Calculated properties

Na$_{2}$PtSe$_{2}$ (space group Cmc2$_{1}$) was studied in GGA-PBEsol, where its average electronic part of the relative permittivity equals 7.748 and its orientationally averaged refractive index in the long-wavelength limit equals 2.784.
Within mTASK, Ba$_{3}$Al$_{4}$O$_{9}$ (space group R$\bar{3}$m) (remark: doubtful) is found to have a hole effective mass (harmonic mean over directions) of 1.150 mₑ.
BeMg$_{3}$S$_{4}$ (space group I$\bar{4}$2m) was studied in HSE, where its calculated VBM–CBM gap equals 4.5 eV.
Within rVV10, α-germanium selenide (space group Pnma) (-1.5% biaxial strain in the (001) plane, other dimensions held) (remark: without LO-TO splitting) is found to have a highest Γ-point phonon frequency of 212 1/cm. As measured, unstrained GeSe (gamma, hexagonal layered, P63mc) has a highest zone-centre phonon of 269 cm⁻¹ (Raman spectroscopy).
RbPbTlBr$_{6}$ (space group P312) was studied in GGA-PBEsol, where its electron band mass equals 0.97 mₑ.
Within LAK, AgTlSnClF$_{5}$ (space group P1) is found to have a calculated VBM–CBM gap of 3.3 eV.
In$_{5}$PAs$_{3}$Sb (space group Imm2) was studied in GGA-PBEsol, where its Hill shear modulus equals 25.44 GPa, its isotropic Young's modulus in the Voigt–Reuss–Hill (VRH) scheme equals 66.02 GPa, its isotropic Poisson ratio (VRH) equals 0.297, its H$_{V}$ (empirical estimate) equals 3.842 GPa, its longitudinal wave speed c$_{L}$ in a polycrystal equals 4.012 km s⁻¹ and its polycrystalline shear wave velocity equals 2.154 km s⁻¹.
Within HSE, LaFeC (space group P4/nmm) is found to have a density of states within about 0.4 eV of the Fermi energy of 0.582 states/eV per atom and a highest Gamma-point phonon wavenumber of the calculated cell of 654.5 1/cm.
bismuth sulfide (Bi$_{2}$S$_{3}$) (space group P2$_{1}$/m) (on the lattice of Bi2Se3) was studied in PET-OMat-S (machine-learned potential), where its softest optical mode frequency at q = 0 (negative if unstable) equals 32.80 1/cm.
PtPbF$_{6}$ (space group R$\bar{3}$) was studied in GGA-PBEsol (remark: doubtful: two programs disagree under PBEsol), where its isotropic Poisson ratio (VRH) equals 0.191.
ScHfS (space group P4/nmm) was studied in SevenNet-0 (machine-learned potential), where its softest optical mode frequency at q = 0 (negative if unstable) equals 58.87 1/cm.
BaCaAu$_{2}$Bi$_{2}$ (space group P$\bar{3}$m1) (on the lattice of BaCaAu2Sb2) was studied in LDA, where its density of states within about 0.2 eV of the Fermi energy equals 0.085 states/eV per atom.
Within r²SCAN, AlLuO$_{3}$ (space group P$\bar{6}$m2) is found to have a ΔH$_{f}$ of -3.1 eV/atom.
MgTi2CSn (space group P4/mmm) was studied in LDA, where its density of states within about 0.4 eV of the Fermi energy equals 0.755 states/eV per atom.
Within rVV10, GaSb$_{3}$SeTe$_{5}$ (space group Pm) (remark: without LO-TO splitting) is found to have a highest Γ-point phonon frequency of 169 1/cm.
InAlP$_{2}$ (space group P3m1) was studied in r²SCAN, where its lattice parameter along the a axis equals 4.007 angstrom, its length of lattice vector c equals 6.609 angstrom, its mass density equals 3.680 g/cc, its ⟨d$_{NN}$⟩ equals 2.415 angstrom, its distance from phosphorus to the closest atom in its first coordination shell equals 2.364 angstrom and its longest center-to-vertex distance in the P coordination polyhedron equals 2.559 angstrom.